Simulation summary

| formula | symmetry | measured | theory | remark | top zone-centre optical mode [cm⁻¹] |
|---|---|---|---|---|---|
| zinc blende GaP | F-43m | highest zone-centre phonon = 367 cm⁻¹ (zinc blende, Raman spectroscopy) | HSEsol | without LO-TO splitting | 371 |
| K3V3O8 | P-3m1 | - | r2SCAN | without LO-TO splitting | 965 |
| Zn2SiO4 phase II | - | - | r2SCAN | without LO-TO splitting | 925 |
| sinoite (Si2ON2) | - | - | r2SCAN+rVV10 | without LO-TO splitting | 1081 |
| TiV3O9 | Cc | - | r2SCAN+U | without LO-TO splitting | 1009 |
| Ag2HgGeTeS3 | P1 | - | r2SCANh | without LO-TO splitting | 363 |
| Sc2Ti2O7 | P-1 | - | r2SCANh | without LO-TO splitting | 800 |
| Ba3La4O9 | R3 | - | r2SCAN0 | without LO-TO splitting | 614 |
| InAl2P3 | Imm2 | - | r2SCANh | without LO-TO splitting | 447 |
| KLa2NbO6 | P21/c | - | HSE06 | without LO-TO splitting | 737 |
| chalcopyrite ZnSiAs2 | - | - | r2SCAN+rVV10 | without LO-TO splitting | 400 |
| Pb2HgO2Cl2 | C2/m | - | HSEsol | without LO-TO splitting | 570 |
| ZrO2 | Pca21 | ZrO2 (monoclinic, P21/c): highest zone-centre phonon = 757 cm⁻¹ (highest Raman-active mode, Raman spectroscopy) | PBE0 | without LO-TO splitting | 735 |
| La3Si6N11 | P4bm | - | r2SCAN | without LO-TO splitting | 1144 |
| LuZnGaO4 | R3m | - | r2SCAN0 | without LO-TO splitting | 701 |
| (CH8N5)(C4N5) | P21 | - | r2SCAN | without LO-TO splitting | 3646 |